Formula & Space group & Case & Functional & Remark & Result & lab value \\
\hline
tetragonal HfTa3C4 & P4/mmm, #123 & - & PET-MAD-S 1.6 (machine-learned potential) & - & V/N 11.4 Å3/atom & - \\
rock salt SrTe & Fm-3m, #225 & - & DFT (LDA) & - & V/N 34.7 Å3/atom & - \\
trigonal Ti3Ni2 & P-3m1, #164 & - & DFT-r2SCAN & - & total magnetic moment per atom 0.52 μB/atom & - \\
otavite (CdCO3) & - & - & DFT-PBEsol & - & length of lattice vector a 4.960 Å; unit-cell parameter c 16.18 Å; density 4.984 g cm⁻³; ⟨dNN⟩ 1.495 Å; average distance from Cd to its 6 nearest neighbors 2.296 Å & a = 4.921, c = 16.297 Å (powder XRD), density = 5.0265 g/cm³ (otavite, X-ray) \\
rock-salt MgS & Fm-3m & -1% biaxial strain in the (001) plane & DFT-PBEsol & - & density 2.736 g cm⁻³; ⟨dNN⟩ 2.563 Å; smallest first-neighbour distance of magnesium 2.563 Å; longest Mg–neighbour distance in the first coordination sphere 2.603 Å; ε⊥ (normal to the (001) plane) 0.548 % & unstrained MgS (Fm-3m): density = 2.68 g/cm³ (pycnometry) \\
trigonal SrMg2N2 & P-3m1, #164 & ε_biax = -0.8% in the (0001) plane & HSE06+D3(BJ) & - & calculated Eg (direct) 3.019 eV & - \\
cubic TaWCu2 & Fm-3m, #225 & - & DFT-PBEsol & - & lowest zone-center optical phonon frequency (negative if imaginary) 108.7 cm-1 & - \\
scheelite-type SrMoO4 & - & - & PET-OMAD-S (machine-learned potential) & without LO-TO splitting & highest phonon wavenumber at q = 0 (without LO–TO splitting) 872 cm-1 & highest zone-centre phonon = 887 cm⁻¹ (powder, Raman) \\
trigonal InScN2 & P3m1, #156 & - & DFT-PBEsol & - & density 5.273 g cm⁻³; ⟨dNN⟩ 2.111 Å; length of lattice vector a 3.535 Å; unit-cell parameter c 5.463 Å; average nearest-neighbor distance at the 4-coordinate Sc site 2.103 Å & - \\
rutile RuO2 & - & under uniaxial strain of +1% in the [001] direction, other dimensions fixed & DFT-PBEsol & - & phonon-limited basal-plane resistivity at 300 K 36.92 μΩ-cm; phonon-induced electrical resistivity in the c direction at 300 K 38.93 μΩ-cm; electron-phonon coupling constant λ 0.785; 300 K electron mean free path 4.485 nm & unstrained RuO2 (P42/mnm): resistivity = 28 μΩ cm (295 K), resistivity = 36 μΩ cm (along c, 295 K, AC four-probe) \\
bcc Ta & - & - & optB88-vdW & - & V/N 18.1 Å3/atom & volume = 18.06 Å³/atom (diffraction) \\
rhombohedral TiNbC & R3m, #160 & - & DFT-PBEsol & - & elastic stiffness constant C13 115.4 GPa; elastic stiffness constant C33 273.9 GPa; elastic stiffness constant C44 10.88 GPa; Drude plasma energy ħω_p averaged over directions 4.445 eV; free-carrier plasma energy in the ab plane 4.274 eV; Drude plasma energy ħω_p along the c axis 4.768 eV & - \\
tetragonal TaHfWC3 & I4mm, #107 & - & DFT-PBEsol & - & V/N 11.0 Å3/atom & - \\
MgZn2O3 & I-4m2 & - & PBE+D3(BJ) & - & electron band mass 0.23 m_0 & - \\
fluorite-type LaH2 & Fm-3m, #225 & - & rSCAN & - & density of states within about 0.2 eV of the Fermi energy 0.303 states/eV per atom; average Fermi velocity 5.338 10⁵ m/s & - \\
hexagonal RuIr & P-6m2, #187 & - & DFT-PBEsol & - & elastic stiffness constant C13 218.7 GPa; elastic stiffness constant C33 702.1 GPa; elastic stiffness constant C44 127.8 GPa; ν (Hill average) 0.291; longitudinal sound speed in the polycrystalline material 5.873 km s⁻¹; transverse sound velocity vt of the polycrystalline aggregate 3.186 km s⁻¹ & - \\
tetragonal HfZrNi2Sn2 & P-4m2, #115 & - & DFT-PBEsol & - & bulk modulus B 138 GPa & - \\
rhombohedral MgCN2 & R-3m, #166 & - & DFT-PBEsol & - & harmonic average of the effective mass of holes over crystal directions 1.176 m_0; G_VRH 25.62 GPa; Young's modulus (Voigt–Reuss–Hill average) 70.95 GPa; elastic stiffness constant C11 147.4 GPa; elastic stiffness constant C12 45.21 GPa & - \\
Ta3Au & Pm-3n & on the lattice of Zr3Au & vdW-DF-C09 & - & density of states within about 0.2 eV of the Fermi energy 1.582 states/eV per atom & - \\
rock salt SrO & - & ε_biax = +0.5% in the (111) plane & GLLB-SC & - & electron band mass 0.58 m_0 & unstrained SrO (Fm-3m): electron mass = 0.77 m_e (polaron, Hall mobility) \\
antifluorite Rb2Se & Fm-3m & - & DFT-PBEsol & - & G_VRH 7.02 GPa; Young's modulus (Voigt–Reuss–Hill average) 18.30 GPa; elastic stiffness constant C11 26.77 GPa; elastic stiffness constant C12 9.81 GPa; elastic stiffness constant C44 6.20 GPa; ν (Hill average) 0.303 & - \\
GaP & - & ε_biax = +0.8% in the (001) plane & revTPSS & - & V/N 20.5 Å3/atom & unstrained GaP (F-43m): volume = 20.24 Å³/atom (diffraction) \\
CrB-type CaSi & - & at a pressure of 8 GPa & DFT-PBEsol & - & density of states within about 0.2 eV of the Fermi energy 0.453 states/eV per atom; Drude plasma energy ħω_p averaged over directions 3.150 eV; orientation-averaged ρλ product 21.82 10⁻¹⁶ Ω m² & - \\
Hf2VCN2 & P3m1 & - & DFT-PBEsol & - & density 11.61 g cm⁻³; ⟨dNN⟩ 2.169 Å; length of lattice vector a 3.143 Å; unit-cell parameter c 7.489 Å; average nearest-neighbor distance at the 6-coordinate V site 2.146 Å & - \\
rutile SnO2 & - & ε_biax = -3% in the (001) plane & PBEsol on HSE06 bands with spin–orbit coupling & - & isotropic average of the electron mobility at T = 300 K 293.0 cm²/(V s); directionally averaged electron mobility in the plane of the applied strain at T = 300 K 247.9 cm²/(V s); out-of-plane electron mobility at 300 K under in-plane strain 383.2 cm²/(V s) & unstrained SnO2 (rutile, P42/mnm): electron mobility = 240 cm²/(V s) (single crystal, 300 K, Hall mobility) \\
rock salt ZrC & - & +2.25% shear deformation between [110] and [001] & DFT (LDA) & - & density of states within about 0.2 eV of the Fermi energy 0.150 states/eV per atom; energy relative to the unstrained structure 3.213 meV/atom; shear component of the stress tensor 3.709 GPa & - \\
cubic ZrV & Pm-3m, #221 & - & DFT-r2SCAN & - & total magnetic moment per atom 1.36 μB/atom & - \\
antifluorite K2Se & Fm-3m & - & DFT (LDA) & - & calculated energy band gap 2.10 eV & - \\
monoclinic CdHg3S4 & Cm, #8 & - & DFT-PBEsol & - & transverse sound velocity vt of the polycrystalline aggregate 1.525 km s⁻¹; Debye characteristic temperature from elastic data 174.4 K & - \\
defect chalcopyrite CdGa2S4 & I-4, #82 & at a pressure of 6 GPa & PET-OMAD-S (machine-learned potential) & - & V/N 19.7 Å3/atom & CdGa2S4 (I-4) at ambient pressure: volume = 22.37 Å³/atom (diffraction) \\
ZnSe & - & at a pressure of 4 GPa & PBEsol on HSE06 bands with spin–orbit coupling & - & isotropic average of the electron mobility at T = 300 K 877.9 cm²/(V s); directionally averaged hole mobility at 300 K 98.10 cm²/(V s) & ZnSe (F-43m): hole mobility = 28 cm²/(V s) (300 K, undoped); ZnSe (sphalerite, F-43m) at ambient pressure: electron mobility = 540 cm²/(V s) (298 K) \\
breithauptite (NiSb) & - & - & DFT-PBEsol & - & density of states within about 0.2 eV of the Fermi energy 0.503 states/eV per atom; average Fermi velocity 6.211 10⁵ m/s; G_VRH 56.45 GPa; Young's modulus (Voigt–Reuss–Hill average) 147.8 GPa; elastic stiffness constant C11 196.0 GPa; elastic stiffness constant C12 105.4 GPa & - \\